DFT results

Calculations on TaPtS$_4$ (space group P2/m) with PBE+D3(BJ) yield a formation energy of -0.7 eV/atom.

With DFT (LDA), we obtain for open-framework elemental silicon (Si24) a calculated lowest direct bandgap of 0.517 eV. Measurements on it find a smallest direct gap of 1.51 eV (single crystal, optical absorption).

With PBEsol+U, we obtain for a sheet of V2O5 (+1.5% biaxial strain in its plane) an ionisation energy of 8.7 eV.

With DFT-PBE, we obtain for NbVO$_5$ (space group Cm) (+4.5% shear strain between [010] and [100]) (remark: doubtful) a hole effective mass m$_h$* harmonically averaged over directions of 2.188 mₑ.